## monoclinic FeNbO4 [P2/c], -2% biaxial strain in the (001) plane
DFT-HSE06 results
max. atomic spin moment ms: 4.232 Bohr magnetons

## 1T-Gd₂CCl₂
TASK results
max. atomic spin moment ms: 6.783 Bohr magnetons

## RbMnSb [P4/nmm]
rev-vdW-DF2 results
max. atomic spin moment ms: 3.779 Bohr magnetons
measured: ordered moment = 4.22 μB (for Mn, at 9.9 K, by neutron diffraction)

## CsTmS₂ [R-3m], ε_biax = -1% in the (0001) plane
DFT-PBEsol results
max. atomic spin moment ms: 1.647 Bohr magnetons
avg. in-plane stress (+ = tension): -0.801 GPa

## Cu₂CrGaO₄ [P-3m1], uud state
N12 results
max. atomic spin moment ms: 2.710 Bohr magnetons
total energy with respect to the solution started from parallel spins: -28.71 meV per Cr atom

## Mg₄NiO₅ [C2/m], uud state
DD-RSH-CAM results
max. atomic spin moment ms: 1.818 Bohr magnetons

## SrCrO₂ [P4/mmm]
SCAN results
max. atomic spin moment ms: 3.091 Bohr magnetons

## Eu₂H₃Cl [P-3m1]
mTASK results
max. atomic spin moment ms: 6.750 Bohr magnetons

## In₃Na₂TiO₆ [C2/m]
DFT-HSE06 results
remark: doubtful: the result may have an error that comes from the set-up or the analysis
max. atomic spin moment ms: 0.506 Bohr magnetons

## Cs₂LiCrF₆ [P-3m1]
AM05 results
remark: doubtful: differences from other cells or methods may come from unequal k-meshes, smearings or other settings
max. atomic spin moment ms: 2.344 Bohr magnetons

## Pr₂Zr₂O₅S₂ [I4/mmm], under an applied pressure of 2.5 GPa
DFT-HSE06 results
max. atomic spin moment ms: 1.902 Bohr magnetons

## Mg₃ZnV₂O₈ [R-3m], under uniaxial strain of +1.2% in the [0001] direction
DFT-r2SCAN results
max. atomic spin moment ms: 1.036 Bohr magnetons
strain energy: 1.042 meV atom⁻¹
tension-positive uniaxial stress: 2.880 GPa

## NaFe₂BiO₆ [R3], collinear AFM, moments changing sign from one (0001) plane to the next
DFT-PBEsol results
max. atomic spin moment ms: 3.299 Bohr magnetons
energy relative to the ferromagnetically initialized state: 114.6 meV per Fe atom

## BiCrI6 [C2]
optB88-vdW+U results
max. atomic spin moment ms: 3.306 Bohr magnetons

## MnFe₂MgN [P4/mmm], under biaxial strain of +2% in the (001) plane, other dimensions fixed
sX-LDA results
max. atomic spin moment ms: 3.968 Bohr magnetons

## MnSO4 [Cmcm]
HSEsol results
max. atomic spin moment ms: 4.627 Bohr magnetons
measured: ordered moment = 4.8 μB (orthorhombic, for Mn, 4.2 K)